Simulation summary

According to rigid-ion Morse (force field), Sr6TiO8 (space group Fm-3m) has a bulk elastic modulus of 74 GPa. At the r2SCAN+SOC level, the Nb₆WRh (100) surface (space group I4/mmm) (11.4 Å thick film) shows a D(E) averaged from about 0.2 eV below to about 0.2 eV above E_F of 0.961 states/eV per atom. At the r2SCAN-L level, the point defect Pt_Ni in Ni₂PTe₂ (space group P6₃/mmc) (1 out of 12) shows a D(E) averaged from about 0.4 eV below to about 0.4 eV above E_F of 0.555 states/eV per atom. At the r²SCAN level, the point defect Ge_Pt in Pt₂In₃ (space group P3̄m1) (1 out of 12) shows a D(E) averaged from about 0.4 eV below to about 0.4 eV above E_F of 0.275 states/eV per atom. At the PBEsol+DMFT level, the neutral point defect V_Ni in Ca₃Ni₂Zn₂Sb₄ (space group P3̄m1) (33-atom simulation cell) shows a maximum long-time d-shell magnetic moment in the paramagnetic phase of 0.470 Bohr magnetons and a largest instantaneous d-shell magnetic moment of 0.987 Bohr magnetons. According to r²SCAN, CrPt₃ (space group P6₃/mmc) has an E_f of -0.30 eV atom⁻¹. According to r²SCAN, the point defect In_Si in Zr₂Si (space group I4/mcm) (1 out of 8) has a D(E) averaged from about 0.4 eV below to about 0.4 eV above E_F of 0.605 states/eV per atom. According to r²SCAN, Pt4Zn3Au (space group Fmm2) has a theoretical density of 16.27 g cm⁻³, an avg. NN distance r_NN of 2.661 Å, an a of 5.571 Å, a unit cell dimension b of 7.825 Å, a unit-cell edge length c of 10.99 Å and an average distance d_avg from Zn to the 12 nearest atoms of 2.758 Å. According to HISS, the Pd₄Al (001) surface (space group P2₁3) (13.2 Å thick film) has a D(E) averaged from about 0.2 eV below to about 0.2 eV above E_F of 0.225 states/eV per atom. According to LDA, a sheet of WMoS3Se (space group C2/m) (3 layers) has a conduction-band effective mass of 0.48 m₀. At the SCAN level, the LiO₂ (001) surface (space group Pbca) (11.0 Å thick film) (remark: doubtful: it includes the strain energy of another functional's geometry) shows a surface energy σ of 0.42 J/m^2. At the r²SCAN level, Si substituting for C (site 2 of 2) in Ti3MoC3 (space group Cmcm) (1 in 12) shows an a of 8.778 Å, a unit cell dimension b of 8.549 Å, a unit-cell edge length c of 4.375 Å, a mean distance between the dopant and its 6 nearest neighbours of 2.329 Å and a change in average atomic volume of 4.195 %. According to HSE06, the point defect I_Te (3-fold site) in SnSb₂Te₄ (space group R3̄m) (1 out of 16) has a computed largest gap near E_F of 0.563 eV and a computed energy separation between the highest filled and lowest empty states of 0.000 eV. According to HSE06, the CdInPSe (112̄0) surface (space group R3m) (8.4 Å thick film) has an ionization energy of 5.97 eV. According to HSE06, ordered AgGaTe₀.₂₅S₀.₂₅Se₁.₅ (space group P1) has a computed band-gap energy of 0.00 eV. According to r²SCAN, the point defect Se_C in Sc₄C₃ (space group I4̄3d) (1 out of 12) has an a of 7.307 Å, a mean distance between the dopant and its 4 nearest neighbours of 2.545 Å and a change in average atomic volume of 4.284 %. At the r²SCAN level, Y₂Ir₃Ga (space group P6₃/mmc) shows an E_f of -0.91 eV atom⁻¹. At the r²SCAN level, the neutral point defect V_Cu (site 5 of 5) in CoAgCu₅ (space group I4mm) (35-atom simulation cell) (remark: doubtful: the cells may be in different spin or electronic states, so their differences needn't come from the stated change) shows a D(E) averaged from about 0.4 eV below to about 0.4 eV above E_F of 0.379 states/eV per atom, a degree of spin polarisation around E_F of -30.17 %, a total spin moment per cell of 9.428 Bohr magnetons and a largest on-site spin moment of 1.941 Bohr magnetons. At the r²SCAN level, the point defect As_Se (next to 2 Ac, 3 Rb and 1 Y) in Rb₂AcYSe₄ (space group P2/m) (1 out of 16) shows an a of 7.685 Å, a unit cell dimension b of 4.396 Å, a unit-cell edge length c of 8.398 Å, a mean distance between the dopant and its 6 nearest neighbours of 3.279 Å and a change in average atomic volume of 0.288 %. According to HSE06, the Cu₂GeS₃ (010) surface (space group Imm2) (11.0 Å thick film) has a computed E_g^dir of 0.752 eV. In the lab, bulk Cu2GeS3 (Cc) shows a band gap of 1.65 eV (powder, 295 K, quantum-efficiency edge). According to PBEsol, the IrRh (110) surface (space group Pmmn) (6.6 Å thick film) has a D(E) averaged from about 0.2 eV below to about 0.2 eV above E_F of 1.397 states/eV per atom. According to LDA, Sb substituting for W (site 1 of 2) in SnW2MoS8 (space group Pmm2) (1 in 4) has a D(E) averaged from about 0.4 eV below to about 0.4 eV above E_F of 0.325 states/eV per atom. According to r²SCAN, the Sc₂AsTe (112̄0) surface (space group P6₃/mmc) (7.8 Å thick film) has a work function of 3.85 eV. According to vdW-DF3-opt2, the neutral point defect Snᵢ in Y₅SnTe₄ (space group I4/m) (30-atom simulation cell) has a D(E) averaged from about 0.4 eV below to about 0.4 eV above E_F of 0.418 states/eV per atom.